Simulation summary

Calculations on Sr3CaNi4O8 in Pm with DFT (PBEsol) (remark: doubtful) yield a ΔH_f of -1.76 eV/atom.

Experiment gives LaCuO3 (R-3c) a volume of 11.54 Å³/atom (diffraction). Calculations on LaCuO3 in R-3c with r2SCAN meta-GGA yield an atomic volume of 11.5 Å³ per atom.